DFT results

rev-vdW-DF2 predicts that Zr4S2SeTe5 [Pm] (on the lattice of Mo4S2SeTe5) has a calculated bandgap energy of 0.00 eV. revPBE+D3(BJ) gives trigonal Hg2SSe [P3m1] a calculated bandgap energy of 0.00 eV. DFT-LDA predicts that wurtzite indium arsenide [P6_3mc] (+2.4% (11-20) biaxial strain, out-of-plane dimension fixed) has a calculated bandgap energy of 0.00 eV. When InAs (wurtzite, P63mc) is measured, the band gap is 0.48 eV (nanostructure, 10 K, polarized photocurrent spectroscopy). GGA-PBE gives monoclinic MoSi4W [C2/m] (biaxial ε∥ = +1.5%, (001) plane) a calculated bandgap energy of 0.00 eV.